{"formula": "tungsten molybdenum oxide W2MoO9", "sg": "Cmmm", "case": "under uniaxial strain of -2% in the [010] direction", "xc": "DFT (PBEsol)", "volume [Å³/atom]": 14.8}
{"formula": "Ba2Mn2Sb3Bi", "sg": "I4mm", "case": "ε_biax = -3% in the (001) plane", "xc": "DFT (PBE)", "volume [Å³/atom]": 30.2}
{"formula": "Ge2As2Te5", "sg": "P-3m1", "case": "ε_biax = +1.2% in the (0001) plane", "xc": "DFT-LDA", "volume [Å³/atom]": 26.2}
{"formula": "magnesium fluoride MgF2", "sg": "Pbcn", "xc": "DFT (PBE)", "volume [Å³/atom]": 11.1, "lab value": "MgF2 (P42/mnm): volume = 10.88 Å³/atom (diffraction)"}
{"formula": "Si8C7Ge", "sg": "Pm", "xc": "DFT (r2SCAN)", "volume [Å³/atom]": 11.4}
{"formula": "tetragonal BaC2", "sg": "I4/mmm", "xc": "DFT (PBEsol)", "volume [Å³/atom]": 22.3}
{"formula": "MnVAsSb", "sg": "P3m1", "xc": "DFT (PBEsol)", "volume [Å³/atom]": 17.0}
{"formula": "Ta5TiC6", "sg": "C2/m", "xc": "DFT (PBEsol)", "volume [Å³/atom]": 10.8}
{"formula": "Ba2LaCu3O7", "sg": "Pmmm", "xc": "PET-MAD-S 1.6 (machine-learned potential)", "volume [Å³/atom]": 13.7}
{"formula": "titanium tungsten nitride TiWN", "sg": "P31m", "xc": "DFT-LDA", "volume [Å³/atom]": 11.6}
{"formula": "V-Mo-Co compound V2Mo4Co7", "sg": "R-3m", "xc": "DFT (PBE)", "volume [Å³/atom]": 12.4}
{"formula": "Fe-Co-Ni compound Fe2CoNi", "sg": "Pmmm", "case": "ε_biax = +2% in the (100) plane", "xc": "MACE-MPA-0 (machine-learned potential)", "volume [Å³/atom]": 11.8}